Compound	Space group	System	lab value	Theory	Calculated E_gap [eV]
Sr2Pt2In	Immm	-	-	LDA	0.00
infinite-layer CuO2Sr	P4/mmm, No. 123	ε_biax = -1.6% in the (001) plane	unstrained CuO2Sr (Cmcm): band gap = 1.42 eV (single crystal, 300 K, polarized absorption)	PBEsol+DMFT	0.00
SrCaGe2Se4	P2/m	+2.4% biaxial strain in the (001) plane	-	DD-r²SCANH	2.01
HfPbS3Te	P3m1, No. 156	-	-	vdW-DF2	0.00
AlGaIn2N3Sb	Pm, No. 6	-	-	HSE06	0.00
CsI2Tl	R3m, No. 160	-	-	RS-DDH+SOC	4.23
Cd6MgSe3Te4	R3m	-	-	HSE06	1.09
CsKNa2Te2	P4mm	-	-	HSE06	2.66
Co4Ga3Mn	R-3m, No. 166	ε_biax = -3.6% in the (0001) plane	-	HSE06	0.00
Mg3La	I4/mmm	-	Mg3La (Fm-3m): band gap = 0 eV (a metal, no gap)	optPBE-vdW	0.00
calcium molybdenum oxide	P2/c, No. 13	-	CaMoO4 (tetragonal scheelite, I41/a): band gap = 4.5 eV (single crystal, optical absorption)	DD-PBE0+SOC	5.20